Calculated properties

## monoclinic ScAl3N4 [Cm]
PET-OMAD-S (machine-learned potential) results
B_0: 175 GPa

## B2 PdBe [Pm-3m]
GGA-PBE results
B_0: 176 GPa

## β-cadmium indium selenide [I-4]
GGA-PBEsol results
B_0: 29 GPa

## GaBAs2 [P-4m2], -2.4% uniaxial strain along [110]
GGA-PBEsol results
B_0: 100 GPa

## Pb [Fm-3m]
GGA-PBEsol results
B_0: 47 GPa
experiment: bulk modulus 43 GPa (298 K, isothermal)

## trigonal trimagnesium dibismuthide
DFT-LDA results
B_0: 43 GPa
experiment: bulk modulus 37 GPa (trigonal CaAl2Si2-type, 300 K, equation of state fit to powder XRD)

## rock-salt HfB [Fm-3m]
PET-OMAD-S (machine-learned potential) results
B_0: 178 GPa

## rock-salt NaF [Fm-3m]
GGA-PBEsol results
B_0: 49 GPa
experiment: bulk modulus 48.2 GPa (single crystal, 300 K, from measured single-crystal elastic constants)

## tetragonal NaAlSi [P4/nmm], at 6 GPa
PET-OMAD-S (machine-learned potential) results
B_0: 65 GPa

## tetragonal MgZnO2 [P4/mmm]
GGA-PBEsol results
B_0: 174 GPa

## c-boron nitride
rev-vdW-DF2 results
B_0: 375 GPa
experiment: bulk modulus 369 GPa (cubic)

## rock-salt SrO [Fm-3m], at 9 GPa
GGA-PBEsol results
B_0: 133 GPa
experiment: SrO (rocksalt, Fm-3m) at ambient pressure: bulk modulus 88 GPa (adiabatic)